Simulation summary

Task: estimate the r²SCAN result for delafossite silver indium oxide.
Answer: average volume per atom 14.8 A^3/atom
In experiments on it, the volume is 14.63 Å³/atom (diffraction).

Q: What does BLYP give for Zr4AuZn3 [P4/mmm] (remark: doubtful: it includes the strain energy of another functional's geometry)?
A: The formation energy per atom is -0.32 eV per atom.

Q: What does GGA-PBEsol give for MoNiCu [P-6m2] (remark: without LO-TO splitting)?
A: The highest-frequency Γ mode without LO–TO splitting is 299 cm^-1.

Task: estimate the PET-OMat-S (machine-learned potential) result for BaCu2O4 [I41/a].
Answer: stiffness matrix element C44 30.40 GPa, Poisson's ratio (Hill) 0.362, longitudinal wave speed c_L in a polycrystal 5.059 km s⁻¹, polycrystalline shear wave velocity 2.350 km s⁻¹ and Debye temperature (elastic) 328.8 K

Q: What does LDA give for zinc-blende cadmium(II) selenide [F-43m] ((111) plane strained biaxially by +1.5%)?
A: The total energy per atom referenced to zero strain is 3.308 meV atom⁻¹ and the mean in-plane normal stress in the tension-positive convention is 1.390 GPa.

Task: estimate the LDA result for BaSrAu4Ag2Zn4 [C2/m] (remark: doubtful: it includes the strain energy of another functional's geometry).
Answer: excess enthalpy over a mechanical mixture of P-3m1 SrAu2AgZn2 and P-3m1 BaAu2AgZn2 5.806 meV atom⁻¹

Task: estimate the r²SCAN result for Cd3STe2 [P63mc] (remark: without LO-TO splitting).
Answer: highest-frequency Γ mode without LO–TO splitting 281 cm^-1

Q: What does GGA-PBEsol give for ZrIr2In [I4/mmm]?
A: The stiffness matrix element C13 is 175.4 GPa, the stiffness matrix element C33 is 327.5 GPa, the stiffness matrix element C44 is 109.6 GPa, the bare c-axis plasma frequency ω_p,c is 8.326 eV, the (ρλ)_c is 6.091 10⁻¹⁶ Ω m² and the Poisson's ratio (Hill) is 0.308.

Q: What does rVV10 give for SnSeS [P2/m]?
A: The average volume per atom is 25.3 A^3/atom.

Q: What does r²SCAN give for Sr2Nb2S7 [Cmc21]?
A: The average volume per atom is 24.3 A^3/atom.

Task: estimate the PET-OMat-S (machine-learned potential) result for AgCuZnSiSe4 [I-4].
Answer: isotropic shear modulus μ (Hill approximation) 21.66 GPa, E_Hill 57.62 GPa, stiffness matrix element C11 75.26 GPa, stiffness matrix element C12 44.01 GPa, stiffness matrix element C13 48.48 GPa and stiffness matrix element C33 76.06 GPa

Task: estimate the r²SCAN result for HfSn2PtS8 [C2/m] (+1.5% biaxial strain in the (100) plane) (remark: without LO-TO splitting).
Answer: highest-frequency Γ mode without LO–TO splitting 339 cm^-1

Task: estimate the PET-OMat-S (machine-learned potential) result for YNiBi [P63/mmc].
Answer: incompressibility 76 GPa

Q: What does GGA-PBEsol give for NaCdSb [P4/nmm]?
A: The isotropic shear modulus μ (Hill approximation) is 12.55 GPa, the E_Hill is 33.12 GPa, the stiffness matrix element C11 is 68.42 GPa, the stiffness matrix element C12 is 9.90 GPa and the stiffness matrix element C13 is 17.62 GPa.

Q: What does vdW-DF3-opt2 give for zirconium dialuminide [P6/mmm] (remark: without LO-TO splitting)?
A: The highest-frequency Γ mode without LO–TO splitting is 405 cm^-1.

Task: estimate the GGA-PBEsol result for CdZn3S3Se [R3m].
Answer: stiffness matrix element C13 43.98 GPa, stiffness matrix element C33 130.8 GPa, stiffness matrix element C44 22.61 GPa, Poisson's ratio (Hill) 0.327, longitudinal wave speed c_L in a polycrystal 4.721 km s⁻¹ and polycrystalline shear wave velocity 2.392 km s⁻¹

Task: estimate the PET-MAD-S 1.6 (machine-learned potential) result for ScNb5 [Cmmm].
Answer: average volume per atom 18.7 A^3/atom

Task: estimate the PET-MAD-S 1.6 (machine-learned potential) result for FrNiH [Cmcm] (keeping the FrPdH lattice).
Answer: lowest zone-center optical phonon frequency (negative if imaginary) -35.26 cm^-1

Task: estimate the LDA result for Hf3VC2Si2 [P3m1] (remark: doubtful: it includes the strain energy of another functional's geometry).
Answer: formation energy per atom -0.74 eV per atom

Task: estimate the r²SCAN result for RuCo2GeSi2 [P4mm].
Answer: net magnetic moment μ 0.30 μB/atom

Q: What does r²SCAN give for KAcSeTe [R3m]?
A: The m_h* (harmonic average over directions) is 0.622 m_e.

Q: What does GGA-PBEsol give for SrZnInGa2 [Imm2]?
A: The formation energy per atom is -0.38 eV per atom.

Task: estimate the GGA-PBEsol result for Sc3PS2 [C2/m].
Answer: calculated E_gap 0.00 eV

Task: estimate the r²SCAN+rVV10 result for SnSi3 [P-6m2].
Answer: electronic density of states near the Fermi level (within about 0.2 eV) 0.103 states/eV per atom